DFT results

We ran GFN1-xTB (tight binding) on SiSn [I-4] (under biaxial strain of +1.6% in the (001) plane) and found that its E_strained − E_unstrained is 2.884 meV per atom and its average in-plane stress (σxx + σyy)/2 (tensile > 0) is 1.101 GPa. When ScSeCl7 [P1] is calculated with r2SCAN+D3(BJ), the D_calc is 2.442 g/cm³, the mean nearest-neighbour distance is 2.259 angstrom, the unit-cell parameter a is 6.406 angstrom, the lattice parameter b is 8.290 angstrom, the lattice constant c is 9.862 angstrom and the average of the 4 shortest interatomic distances from the Sc site is 2.346 angstrom. When Ag8Ni [I4/mmm] (under biaxial strain of +1.5% in the (001) plane) is calculated with HSE, the average DOS within approximately ±0.2 eV of the Fermi level is 0.245 states/eV per atom, the E_strained − E_unstrained is 1.401 meV per atom and the average in-plane stress (σxx + σyy)/2 (tensile > 0) is 0.835 GPa. We ran r²SCAN on Y2C3 [I-43d] (+2.4% strain applied along the [001] axis) and found that its average DOS within approximately ±0.4 eV of the Fermi level is 0.338 states/eV per atom, its E_strained − E_unstrained is 5.346 meV per atom and its uniaxial tensile stress (negative in compression) is 5.053 GPa. When Co3Fe2Ni2 [Imm2] (pressurized to 15 GPa) is calculated with GGA-PBEsol, the net magnetization is 1.15 μ_B/atom. When Rb2PbBr2I2 [I4/mmm] is calculated with vdW-DF3-opt2, the E_form is -1.51 eV atom⁻¹. When Ba2CoSeO6 [Fm-3m] is calculated with GGA-PBEsol, the E_form is -1.67 eV atom⁻¹. We ran GGA-PBEsol on Li2InAsI6 [R-3] and found that its directionally averaged hole effective mass (harmonic mean) is 0.236 m_0, its shear modulus (VRH average) is 8.31 GPa, its Young's modulus (Voigt–Reuss–Hill average) is 20.67 GPa, its elastic stiffness constant C11 is 30.98 GPa and its elastic stiffness constant C12 is 9.67 GPa. We ran v2-sregTM on VIr4Pd3 [I4/mmm] and found that its calculated band-gap energy is 0.00 eV. When Zr2Hf2S7Se [Cm] (at 2 GPa) is calculated with HSE, the d_max from Hf to its first coordination shell is 2.659 angstrom and the volume strain εV is -4.033 %. We ran GGA-PBEsol on La2Pd3CuGa4 [P-4m2] (-0.8% uniaxial strain along [100]) and found that its uniaxial tensile stress (negative in compression) is -0.721 GPa. When W4AlGeC2 [P-6m2] is calculated with GGA-PBEsol (remark: without LO-TO splitting), the highest phonon wavenumber at q = 0 (without LO–TO splitting) is 625 cm⁻¹. When Sc4BSb2 [I4/mmm] is calculated with optB88-vdW, the average DOS within approximately ±0.2 eV of the Fermi level is 0.699 states/eV per atom. When HHgOF [Pmn21] is calculated with r2SCAN-L (remark: doubtful: it includes the strain energy of another functional's geometry), the E_form is -1.06 eV atom⁻¹. We ran optB88-vdW on Li3BiTe4 [I4/mmm] and found that its average DOS within approximately ±0.2 eV of the Fermi level is 0.930 states/eV per atom. When ScPtPd2 [P4/mmm] is calculated with GGA-PBEsol, the average DOS within approximately ±0.2 eV of the Fermi level is 0.767 states/eV per atom, the avg. Fermi velocity vF is 3.564 10⁵ m/s, the shear modulus (VRH average) is 81.90 GPa, the Young's modulus (Voigt–Reuss–Hill average) is 214.4 GPa, the elastic stiffness constant C11 is 259.7 GPa and the elastic stiffness constant C12 is 151.7 GPa. When Ni7Al [I4/mmm] is calculated with MS0, the average DOS within approximately ±0.2 eV of the Fermi level is 0.646 states/eV per atom, the spin polarization ratio near the Fermi energy is -43.74 % and the maximum atom-resolved spin moment is 0.828 μ_B. When Mn2O3 [R-3] is calculated with PBEsol+SOC, the average DOS within approximately ±0.2 eV of the Fermi level is 0.615 states/eV per atom, the maximum atom-resolved spin moment is 2.383 μ_B and the maximum on-site orbital magnetic moment (absolute value) is 0.003 μ_B. Experimentally, Mn2O3 (Pbca) has an ordered moment of 4.2 μB (for Mn, 2 K, neutron powder diffraction). We ran r²SCAN on C12H30I4N2 [C2/m] (remark: doubtful) and found that its directionally averaged hole effective mass (harmonic mean) is 2.906 m_0. When WO3 [Pm-3m] ([110]–[001] shear strain: +4.5%) is calculated with PET-OMat-S (machine-learned potential), the E_strained − E_unstrained is 6.567 meV per atom and the τ is 3.054 GPa. When Cr2B [Fddd] (+4.5% strain applied along the [100] axis) is calculated with PET-MAD-S 1.6 (machine-learned potential), the average volume per atom is 9.5 A^3/atom. Experimentally, unstrained Cr2B (I4/mcm) has a volume of 9.67 Å³/atom (diffraction). We ran r²SCAN on Ta2Mo4C3 [C2/m] (C2/m-type order, 39% pairs of dissimilar atoms) and found that its E_form is -0.32 eV atom⁻¹. We ran GGA-PBEsol on IrPt2PdSi4 [Pm] and found that its unit-cell parameter a is 5.490 angstrom, its lattice parameter b is 3.559 angstrom, its lattice constant c is 5.973 angstrom, its D_calc is 11.40 g/cm³, its mean nearest-neighbour distance is 2.409 angstrom and its conventional-cell β is 90.37 °. We ran PET-OMat-S (machine-learned potential) on Ba2AlSiP [P21/m] and found that its shear modulus (VRH average) is 15.47 GPa, its Young's modulus (Voigt–Reuss–Hill average) is 38.99 GPa, its Voigt-Reuss-Hill Poisson ratio ν_VRH is 0.260, its polycrystalline P-wave velocity is 3.627 km s⁻¹, its polycrystalline transverse sound velocity is 2.066 km s⁻¹ and its θD^el is 213.1 K. When C11b Cr2Al [I4/mmm] (+2% uniaxial strain along [100]) is calculated with r²SCAN, the lattice constant c is 8.579 angstrom, the D_calc is 5.818 g/cm³, the mean nearest-neighbour distance is 2.453 angstrom, the shortest bond length from Cr to its first coordination sphere is 2.369 angstrom, the d_max from Cr to its first coordination shell is 2.369 angstrom and the average transverse strain is -0.540 %. Experimentally, unstrained Cr2Al (C48 type, I4/mmm) has a = 3.004, c = 8.647 Å. Experimentally, unstrained Cr2Al (I4/mmm) has a density of 5.633 g/cm³ (X-ray). When Zr3Ga3Al2 [Pmmm] (+1.5% (100) biaxial strain, out-of-plane dimension fixed) is calculated with r²SCAN, the mean nearest-neighbour distance is 2.857 angstrom, the shortest bond length from Ga to its first coordination sphere is 2.796 angstrom and the d_max from Ga to its first coordination shell is 3.222 angstrom. When Mg3Y2Co2 [C2/m] is calculated with r²SCAN, the unit-cell parameter a is 10.08 angstrom, the lattice parameter b is 4.174 angstrom, the lattice constant c is 6.921 angstrom, the D_calc is 4.258 g/cm³, the mean nearest-neighbour distance is 2.617 angstrom and the conventional-cell β is 99.15 °. We ran HSE on Al2SSe2 [Cc] (+1% uniaxial strain along [001]) and found that its d_max from Al to its first coordination shell is 2.443 angstrom and its average transverse strain is -0.227 %. We ran AM05 on V4AuAlB2 [P-6m2] (on the lattice of V4AuAlC2) and found that its average DOS within approximately ±0.2 eV of the Fermi level is 0.435 states/eV per atom. We ran r²SCAN on Cs2MnBr4 [I4/mmm] (remark: not the ground state) and found that its directionally averaged hole effective mass (harmonic mean) is 0.553 m_0, its shear modulus (VRH average) is 7.09 GPa, its Young's modulus (Voigt–Reuss–Hill average) is 18.73 GPa, its elastic stiffness constant C11 is 32.37 GPa, its elastic stiffness constant C12 is 9.37 GPa and its elastic stiffness constant C13 is 10.37 GPa. When Co2Pt5Ni3 [C2/m] (under biaxial strain of -0.8% in the (001) plane) is calculated with r²SCAN, the net magnetization is 0.87 μ_B/atom. We ran MS2 on rock-salt YN [Fm-3m] (+0.75% strain applied along the [001] axis) and found that its average volume per atom is 14.6 A^3/atom. Experimentally, unstrained YN (Fm-3m) has a volume of 14.50 Å³/atom (diffraction).